{"formula": "NaNbO3", "sg": "Pna21", "case": "-1.5% biaxial strain in the (001) plane", "xc": "LDA", "cell volume per atom [Å³ per atom]": 11.1, "experiment": "unstrained NaNbO3 (Pbcm): volume 11.88 Å³/atom (diffraction)"}
{"formula": "Al2S3", "sg": "R-3c", "case": "+1.5% biaxial strain in the (0001) plane", "xc": "GGA-PBEsol", "cell volume per atom [Å³ per atom]": 17.5}